First-principles data

PBEsol run on La2SnSe (space group R-3m) (remark: doubtful) finished: intrinsic resistivity at 300 K = 76 μΩ-cm
r²SCAN+rVV10 run on LaAsO4 (lanthanum arsenate) (space group I41/amd) finished: computed minimum direct energy gap = 4.888 eV
r2SCAN run on VRu3 (space group P63/mmc) finished: computed band gap E_g = 0.0 eV
r2SCAN run on PbHfO3 (lead hafnate) (space group P21/m) finished: computed minimum direct energy gap = 3.275 eV [lab value: PbHfO3 (perovskite, Pbam): band gap = 3.4 eV (optical measurement)]
evGW0@PBEsol run on NbIrSi (space group F-43m) finished: computed minimum direct energy gap = 1.613 eV
HSE06 run on SrCu2SiSe2Te2 (space group C2), same cell size and shape as BaCu2SiSe2Te2 finished: computed band gap E_g = 1.9 eV
r2SCAN run on Ca2Zn4Al3Ga (space group C222) finished: E_f = -0.3 eV per atom
HSE06+D3 run on rhombohedral bismuth telluride (space group R-3m), -3.6% strain applied along the [1-100] axis finished: computed band gap E_g = 0.9 eV [lab value: unstrained Bi2Te3 (tellurobismuthite, R-3m): band gap = 0.15 eV]
r2SCAN run on V2Al (space group I4/mmm) (remark: without LO-TO splitting) finished: maximum zone-center phonon frequency (no LO-TO splitting) = 356 cm⁻¹
r2SCAN run on B3PAsSb (space group P3m1), +1.6% strain applied along the [0001] axis finished: mean transverse strain ε_trans = -0.162 %
r²SCAN+SOC run on Ga4AlP4Sb (space group Imm2) (remark: doubtful: it includes the strain energy of another functional's geometry) finished: E_f = -0.5 eV per atom
r2SCAN run on c-boron arsenide finished: one-third of the trace of the high-frequency dielectric tensor = 9.318, directionally averaged long-wavelength refractive index = 3.053, birefringence n_∥ − n_⊥ relative to the optic axis = 0.000 [lab value: refractive index = 3.04 (at 908 nm, Fabry-Perot interference)]
HSE06 run on EuAs2O4I (space group P4/mmm) finished: largest on-site spin moment = 5.980 Bohr magnetons
PBEsol run on Na2YBiTe4 (space group P2/m), -2% biaxial strain in the (100) plane finished: average volume per atom = 31 A^3/atom
HSE06 run on Cu2MgSnSSe3 (space group Cm) finished: E_f = -0.7 eV per atom
r2SCAN run on Ag2HgGeSe2Te2 (space group Fmm2), +1.5% strain applied along the [100] axis finished: a = 8.770 angstrom, unit-cell parameter b = 8.867 angstrom, lattice constant c = 12.17 angstrom, volumetric mass density = 6.334 g cm⁻³, mean nearest-neighbour distance = 2.562 angstrom, shortest Se nearest-neighbour distance = 2.401 angstrom
PBEsol run on CsVTe3 (space group C2221) finished: a = 7.761 angstrom, unit-cell parameter b = 13.88 angstrom, lattice constant c = 6.016 angstrom, volumetric mass density = 5.809 g cm⁻³, mean nearest-neighbour distance = 2.781 angstrom
rev-vdW-DF2 run on BaO (barium oxide) (space group P63/mmc) finished: computed minimum direct energy gap = 2.210 eV [lab value: BaO (NaCl type, Fm-3m): smallest direct gap = 3.98 eV (single crystal, 2 K, direct gap at X point)]
PET-OMAD-S (machine-learned potential) run on Mo2RuCu (space group P4mm) finished: average volume per atom = 14 A^3/atom
B3PW91 run on Zn2SnSiP4 (space group I-4) finished: computed band gap E_g = 2.4 eV
r²SCANh run on Cd5S2Se3 (space group R3m), -1% biaxial strain in the (0001) plane finished: computed band gap E_g = 1.6 eV
r2SCAN run on RhB (rhodium monoboride) (space group Immm) finished: volumetric mass density = 8.825 g cm⁻³, mean nearest-neighbour distance = 1.955 angstrom, a = 3.146 angstrom, unit-cell parameter b = 4.956 angstrom, lattice constant c = 5.490 angstrom, average of the 6 shortest interatomic distances from the Rh site = 2.206 angstrom
PBEsol run on KZrNO5 (space group C2/c) finished: E_f = -1.5 eV per atom
optB88-vdW run on Na2IrNi (space group R3m) finished: magnetic moment = 0.2 μ_B/atom
HSE06 run on ZrTi2Si2 (space group P4/mbm) finished: lowest optical phonon frequency at Γ (imaginary shown as negative) = 125.5 cm⁻¹
PBEsol run on WRh (space group Pmma) finished: density of states N(E) averaged over approximately E_F ± 0.2 eV = 0.726 states/eV per atom, Fermi-surface average of v_F = 5.070 10⁵ m/s, G_VRH = 163.0 GPa, polycrystalline Young's modulus (Hill) = 418.1 GPa, polarization-averaged intraband plasma energy = 6.788 eV, direction-averaged ρλ = 6.696 10⁻¹⁶ Ω m²
r2SCAN run on SiGe (space group Fmmm), at 3 GPa finished: lowest optical phonon frequency at Γ (imaginary shown as negative) = 114.6 cm⁻¹
LDA run on VCo (space group Pm-3m) finished: E_f = -0.1 eV per atom
rVV10 run on ZrSn2S5Se (space group P3m1) finished: E_f = -0.8 eV per atom
MS2 run on CaMgSe2 (space group R-3m) (remark: doubtful: it includes the strain energy of another functional's geometry) finished: E_f = -1.7 eV per atom
r2SCAN run on Mn5Os (space group Cmmm) (remark: doubtful: it relaxed to a cell whose proportions differ from the given one's by over 8%) finished: polycrystalline longitudinal sound velocity = 4.827 km/s, S-wave velocity of the polycrystalline material = 2.880 km/s, elastic Debye temperature θ_D = 399.6 K
r2SCAN run on IrPS (space group P213) finished: lowest optical phonon frequency at Γ (imaginary shown as negative) = 139.2 cm⁻¹